Calculated properties

Al3As2Sb [Imm2], (100) surface, 8.3 Å film; HSE06@PBE; IP 5.6 eV
tetragonal ordered W0.5Mo0.5N(110) slab [I4mm, no. 107], thickness t = 6.0 Å; PBE; mean density of states in a window of roughly ±0.2 eV centred on EF 0.341 states/eV per atom
rhombohedral GeBiSbTe4 [R3m, no. 160], sheet, 2-layer slab; r²SCAN+rVV10 (remark: doubtful); electron affinity (EA) 5.2 eV
ZrGeTe [P4/nmm]; r2SCAN; average volume per atom 22 Å3/atom [expt.: volume 21.42 Å³/atom (diffraction)]
rhombohedral ordered In0.75Ga0.25Sb [R3m, no. 160], neutral vacancy on the indium sublattice (site 1 of 3), 32-atom supercell, elemental reference states; r2SCAN; defect formation enthalpy ΔHf 2.7 eV
cubic Co6NiRuSi16 (cobalt nickel ruthenium silicide) [Fm-3m, no. 225]; PBE; mean density of states in a window of roughly ±0.4 eV centred on EF 0.332 states/eV per atom
cubic CuIn5O8 (copper indium oxide) [F-43m, no. 216], neutral vacancy on the oxygen sublattice (next to 4 In), 28-site supercell; RPBE; mean density of states in a window of roughly ±0.4 eV centred on EF 0.258 states/eV per atom
rhombohedral ordered In0.5Ga0.5As0.5Sb0.5 [R3m, no. 160]; LDA; mean density of states in a window of roughly ±0.2 eV centred on EF 0.119 states/eV per atom
Ca2PbF6 [P-3m1], (10-10) surface, 3.5 Å film; PBE; IP 7.6 eV
rammelsbergite (NiAs2) [Pnnm, no. 58], (100)-oriented surface, thickness t = 9.3 Å; PBEsol; calculated electronic band gap 0.0 eV [expt.: bulk NiAs2 (β, rammelsbergite, marcasite type, Pnnm): band gap 0.05 eV (ceramic, approximate thermal gap from 400-500 K data, sintered sample, resistivity versus temperature)]
tetragonal NbNO(110) slab [I41md, no. 109], thickness t = 5.6 Å; PBEsol (remark: doubtful: it includes the strain energy of another functional's geometry); surface energy 1.3 J m-2
rock-salt CrN(110) slab, thickness t = 4.3 Å; RPBE (remark: not the ground state; doubtful: it includes the strain energy of another functional's geometry); surface energy 1.7 J m-2